[r2SCAN] Al6O12Sr4Te [I-43m, #217]: bulk modulus = 87 GPa
[r2SCAN] tetragonal pentatantalum trisilicide: heat of formation = -0.7 eV atom⁻¹ [lab value: formation enthalpy -76 kcal/mol, or -0.412 eV/atom (298 K)]
[r2SCAN] rock-salt baria [Fm-3m, #225]: total magnetic moment per atom = 0.0 μB per atom
[HSE06] Mn3TeO6 (trimanganese tellurate) [R-3, #148]: calculated E_gap = 2.7 eV [lab value: optical gap 2.6 eV (from a plot for an indirect gap, at room temperature, by diffuse reflectance, on a powder)]
[r2SCAN] CuMn2S4 [Fd-3m]: total magnetic moment per atom = 1.0 μB per atom
[r2SCAN+DMFT at 600 K with a fixed double counting, paramagnetic] Sc2Co5AlB2 [P4/mbm]: energy gap from paramagnetic DMFT = 0.0 eV, DMFT mass renormalization = 1.26, DMFT electronic specific heat coefficient per formula unit = 12.9 mJ/(mol K²), instantaneous local moment (DFT+DMFT) = 1.365 μB, long-lived local magnetic moment (DMFT) = 0.12 μB
[r2SCAN] GeS3Si [P21/c, #14]: bulk modulus = 14 GPa, shear modulus of elasticity = 10 GPa, E-modulus = 24 GPa
[r2SCAN] rutile WO2 [P42/mnm]: bulk modulus = 316 GPa
[PBEsol+DMFT at 600 K, paramagnetic] SrNbO3 [Pnma]: DMFT mass renormalization = 1.27, DMFT electronic specific heat coefficient per formula unit = 5.3 mJ/(mol K²), instantaneous local moment (DFT+DMFT) = 1.494 μB, long-lived local magnetic moment (DMFT) = 0.20 μB, energy gap from paramagnetic DMFT = 0.0 eV
[r2SCAN+rVV10] KTe8V5 [C2/m, #12]: cell volume per atom = 26 Å³/atom
[r2SCAN] Mg3MnTe4 [Pmn21, #31]: total magnetic moment per atom = 0.0 μB per atom
[r2SCAN] Co (cobalt metal) [Fm-3m, #225], (111) face: vacuum work function = 5.1 eV [lab value: Co (fcc, Fm-3m): work function 5 eV]
[r2SCAN] Hf2Zn3 [Cmcm]: total magnetic moment per atom = 0.0 μB per atom
[r2SCAN] Co4Ga3Sn (01-15) [R-3m, #166]: specific surface energy = 1.4 J m-2
[HSE06] LaO6RuSrZn [Pc, #7]: total magnetic moment per atom = 0.0 μB per atom
[r2SCAN+rVV10] ordered Cd0.8Zn0.2S [R3m, #160]: ρ = 4.70 g/cm3, energy relative to the most stable decomposition products = 24 meV per atom, cohesive energy per atom = 3.04 eV atom⁻¹